First-principles data

Task: estimate the DFT-PBEsol result for Ti2Co3Cu (space group R-3m).
Answer: aggregate shear-wave velocity VS 3.444 km/s and θD^el 498.9 K

Q: What does BEEF-vdW give for CrPt2Cu (space group P4/mmm)?
A: The magnetization M is 0.00 μB per atom.

Q: What does DFT-PBEsol give for BeMnSe₂ (space group No. 122)?
A: The calculated energy band gap is 1.74 eV.

Q: What does DFT-PBEsol give for CdNiOS (space group No. 129)?
A: The volume per atom is 15.0 A^3/atom.

Task: estimate the PET-MAD-S 1.6 (machine-learned potential) result for Pd2Ge (space group P4/nmm).
Answer: θD^el 238.5 K

Q: What does hybrid DFT (HSE06) give for ordered Ag₂Te₀.₅S₂.₅ (space group No. 87) (7.5 GPa)?
A: The electronic DOS in a window of about ±0.2 eV centered on the Fermi energy is 0.376 states/eV per atom.

Q: What does hybrid DFT (HSE06) give for Cu2MnSbS4 (space group Fmm2) (spins up-up-down)?
A: The magnetization M is 0.13 μB per atom.

Q: What does DFT (LDA) give for Hf2VSSe5 (space group P3m1)?
A: The calculated energy band gap is 0.00 eV.

Q: What does DFT (LDA) give for AlAsO₄ (space group No. 20) (-3% biaxial (001) strain at constant perpendicular cell length)?
A: The hole eff. mass (directional harmonic avg.) is 2.574 m_e.

Task: estimate the SevenNet-0 (machine-learned potential) result for Cr₃Ru₇ (space group No. 12).
Answer: E_f 0.03 eV atom⁻¹

Task: estimate the DFT-PBEsol result for VCo3 (space group Pm-3m) (+2.4% biaxial strain in the (001) plane).
Answer: electronic DOS in a window of about ±0.2 eV centered on the Fermi energy 0.908 states/eV per atom, average Fermi velocity 2.648 10⁵ m/s, ΔE vs. the undeformed cell 16.13 meV/atom and mean biaxial stress (tension positive) 9.748 GPa

Q: What does DFT (r2SCAN) give for ordered AlTa₀.₅Nb₀.₅O₄ (space group No. 8) (-3% biaxial (100) strain at constant perpendicular cell length)?
A: The ⟨dNN⟩ is 1.824 angstrom, the distance from niobium to the closest atom in its first coordination shell is 1.774 angstrom and the distance from niobium to the furthest atom in its first coordination sphere is 2.230 angstrom.

Q: What does DFT-PBEsol give for LiNi₅ (space group No. 155)?
A: The volume per atom is 10.4 A^3/atom.

Q: What does WC give for Ti6VAl5 (space group P2/m)?
A: The electronic DOS in a window of about ±0.4 eV centered on the Fermi energy is 0.938 states/eV per atom.

Q: What does DFT (r2SCAN) give for V2PdSi2 (space group P4/mbm)?
A: The electronic DOS in a window of about ±0.2 eV centered on the Fermi energy is 0.831 states/eV per atom.

Q: What does TASK give for rock-salt SrO (space group Fm-3m) (+3% biaxial strain in the (110) plane, other dimensions held) (remark: doubtful)?
A: The me* is 0.55 m_e.
In the lab, unstrained SrO (Fm-3m) shows an electron mass of 0.77 m_e (polaron, Hall mobility).

Task: estimate the BEEF-vdW result for Rb2ZnGeSe4 (space group P4/nbm).
Answer: volume per atom 30.6 A^3/atom

Q: What does PET-OMat-S (machine-learned potential) give for Mg₆Cd₂Zn₄Te₃S₉ (space group No. 6)?
A: The E_f is -0.90 eV atom⁻¹.

Q: What does DFT (r2SCAN) give for BeHgZn₃Se₅ (space group No. 5) (ordered, space group Imm2, 20% unlike pairs)?
A: The energy relative to the Imm2 ordering with 40% unlike pairs is -1.551 meV/atom.

Q: What does DFT (r2SCAN) give for Hf₆Co₄Cu₅Au (space group No. 38)?
A: The a-axis length is 6.348 angstrom, the unit cell dimension b is 11.66 angstrom, the c lattice constant is 6.692 angstrom, the mass density is 12.21 g/cc, the ⟨dNN⟩ is 2.562 angstrom and the distance from hafnium to the closest atom in its first coordination shell is 2.539 angstrom.

Q: What does PET-MAD-S 1.6 (machine-learned potential) give for Sr2BaPBi (space group P4/mmm)?
A: The C44 is 14.11 GPa, the Poisson's ratio (Voigt–Reuss–Hill average) is 0.201, the aggregate compressional wave velocity VP is 3.596 km/s, the aggregate shear-wave velocity VS is 2.200 km/s and the θD^el is 210.4 K.

Task: estimate the DFT (r2SCAN) result for ordered Hf₀.₇₅Ti₀.₂₅O₂ (space group No. 121).
Answer: volume per atom 10.9 A^3/atom

Q: What does DFT-PBEsol give for Cd₅Hg₂S₆Se (space group No. 160)?
A: The volume per atom is 25.5 A^3/atom.

Q: What does DFT (LDA) give for PbO (space group No. 225)?
A: The volume per atom is 16.9 A^3/atom.
In the lab, PbO (P4/nmm) shows a volume of 19.83 Å³/atom (295 K, diffraction).

Q: What does hybrid DFT (HSE06) give for Cr₅Al₂CN₂ (space group No. 166) (remark: not the ground state)?
A: The magnetization M is 0.93 μB per atom.

Task: estimate the OFR2 result for body-centered cubic Sn.
Answer: volume per atom 26.1 A^3/atom
As measured, Sn (I41/amd) has a volume of 27.06 Å³/atom (298 K, diffraction).

Q: What does PET-OMat-S (machine-learned potential) give for K₂TiN₂ (space group No. 164) (-2.4% biaxial strain parallel to (0001))?
A: The ΔE vs. the undeformed cell is 12.42 meV/atom and the mean biaxial stress (tension positive) is -4.538 GPa.

Task: estimate the HSE12 result for W2SO5 (space group P4mm) (+2.4% shear strain between [001] and [110]).
Answer: calculated energy band gap 1.97 eV

Task: estimate the WC result for GdAlH₆ (space group No. 166) (using the PrAlH₆ cell parameters).
Answer: magnetization M 0.88 μB per atom

Task: estimate the DFT (r2SCAN) result for L12 FePd₃ (space group No. 221) (alternating spin-up and spin-down (001) planes).
Answer: magnetization M 0.00 μB per atom
In experiments on FePd3 (Cu3Au type, Pm-3m), the saturation moment per atom is 1.09 μB (0 K, ordered state).

Task: estimate the vdW-DF-cx result for NaCl-type GaTe (+0.75% uniaxial deformation along [001]).
Answer: electronic DOS in a window of about ±0.2 eV centered on the Fermi energy 0.420 states/eV per atom, average Fermi velocity 10.89 10⁵ m/s, ΔE vs. the undeformed cell 0.315 meV/atom and uniaxial stress σ (positive in tension) 0.416 GPa

Task: estimate the DFT-PBEsol result for MnPt₂Sb (space group No. 139) (using the MnRh₂Sb cell parameters).
Answer: mL (most magnetic element) -0.009 Bohr magnetons